First-principles data

Q: What does rev-vdW-DF2 give for BiCsF<sub>4</sub> (space group No. 4)?
A: The cell volume per atom is 23.1 Å³/atom.

Q: What does DFT-r2SCAN give for F<sub>6</sub>ScTl<sub>3</sub> (space group No. 148)?
A: The cell volume per atom is 18.9 Å³/atom.

Q: What does r²SCAN+D4 give for AuIrTe<sub>4</sub> (space group No. 10)?
A: The cell volume per atom is 26.8 Å³/atom.

Q: What does r²SCAN+rVV10 give for CClF<sub>5</sub> (space group No. 160)?
A: The cell volume per atom is 15.4 Å³/atom.

Task: estimate the DFT-r2SCAN result for BaGaHSi (space group No. 156).
Answer: cell volume per atom 20.8 Å³/atom
When it is measured, the volume is 21.11 Å³/atom (diffraction).

Q: What does DFT-PBE give for BaSn3 (space group Pm-3m)?
A: The cell volume per atom is 31.0 Å³/atom.
Experiment gives BaSn3 (P63/mmc) a volume of 30.93 Å³/atom (120 K, diffraction).

Task: estimate the DFT-r2SCAN result for MgO<sub>4</sub>Sb<sub>2</sub> (space group No. 135).
Answer: cell volume per atom 15.4 Å³/atom

Task: estimate the DFT-PBE result for BaCeP<sub>2</sub>Rh<sub>2</sub> (space group No. 164).
Answer: cell volume per atom 21.4 Å³/atom

Q: What does DFT-r2SCAN give for gamma-F<sub>2</sub>Sn (space group No. 92)?
A: The cell volume per atom is 18.3 Å³/atom.
Experimentally, F2Sn (P212121) has a volume of 18.11 Å³/atom (diffraction).

Q: What does DFT-r2SCAN give for LuNi2Si2 (space group I4/mmm)?
A: The cell volume per atom is 14.2 Å³/atom.

Task: estimate the DFT-r2SCAN result for SrNb2V2O11 (space group Cm).
Answer: cell volume per atom 14.8 Å³/atom

Task: estimate the r²SCAN+rVV10 result for BiMnNa (space group No. 129).
Answer: cell volume per atom 25.7 Å³/atom

Task: estimate the DFT-r2SCAN result for In<sub>3</sub>Li<sub>2</sub> (space group No. 123).
Answer: cell volume per atom 20.8 Å³/atom

Q: What does r²SCAN+rVV10 give for β-K2SO4-type Cl<sub>4</sub>Cs<sub>2</sub>Zn?
A: The cell volume per atom is 32.0 Å³/atom.

Task: estimate the DFT-r2SCAN result for RbCu2Si (space group R-3m).
Answer: cell volume per atom 22.9 Å³/atom

Task: estimate the DFT-r2SCAN result for LiBaPO4 (space group P31c).
Answer: cell volume per atom 14.1 Å³/atom

Task: estimate the r²SCAN+rVV10 result for Au<sub>2</sub>Se (space group No. 166).
Answer: cell volume per atom 25.4 Å³/atom

Q: What does DFT-r2SCAN give for Ag<sub>2</sub>MgZn (space group No. 123)?
A: The cell volume per atom is 16.7 Å³/atom.
Measurements on Ag2MgZn (Fm-3m) find a volume of 16.78 Å³/atom (diffraction).

Task: estimate the DFT-r2SCAN result for β-Si3N4 (space group P63/m).
Answer: cell volume per atom 10.4 Å³/atom
Experiment gives Si3N4 (P63/m) a volume of 10.40 Å³/atom (295 K, diffraction).

Q: What does r²SCAN+D4 give for FGaO (space group No. 62)?
A: The cell volume per atom is 11.2 Å³/atom.

Q: What does DFT-HSE06 give for NaSTl (space group No. 129)?
A: The cell volume per atom is 25.9 Å³/atom.

Task: estimate the r²SCAN+rVV10 result for CaH<sub>2</sub>O<sub>2</sub> (space group No. 164).
Answer: cell volume per atom 10.5 Å³/atom
Measurements on CaH2O2 (P-3m1) find a volume of 10.96 Å³/atom (diffraction).

Q: What does DFT-r2SCAN give for Be<sub>5</sub>Pd<sub>3</sub> (space group No. 123)?
A: The cell volume per atom is 10.5 Å³/atom.

Task: estimate the r²SCAN+rVV10 result for Ag<sub>2</sub>BaSe<sub>2</sub> (space group No. 141).
Answer: cell volume per atom 28.8 Å³/atom

Task: estimate the r²SCAN+rVV10 result for SbTl (space group No. 221).
Answer: cell volume per atom 28.3 Å³/atom
Experiment gives it a volume of 28.76 Å³/atom (diffraction).

Q: What does DFT-r2SCAN give for MoO<sub>12</sub>Rb<sub>6</sub>W<sub>2</sub> (space group No. 70)?
A: The cell volume per atom is 21.9 Å³/atom.

Q: What does r²SCAN+rVV10 give for BrH<sub>4</sub>P (space group No. 129)?
A: The cell volume per atom is 12.7 Å³/atom.

Q: What does DFT-r2SCAN give for ClLi<sub>4</sub>P (space group No. 141)?
A: The cell volume per atom is 17.2 Å³/atom.

Q: What does DFT-r2SCAN give for B2 RuSc?
A: The cell volume per atom is 16.3 Å³/atom.
Experimentally, RuSc (Pm-3m) has a volume of 16.43 Å³/atom (diffraction).

Task: estimate the DFT-r2SCAN result for KIr2Si2 (space group I4/mmm).
Answer: cell volume per atom 18.5 Å³/atom

Q: What does DFT-r2SCAN give for GeLi<sub>2</sub>S<sub>3</sub> (space group No. 44)?
A: The cell volume per atom is 20.1 Å³/atom.

Task: estimate the r²SCAN+rVV10 result for NaOH·2H2O (space group Cm).
Answer: cell volume per atom 7.8 Å³/atom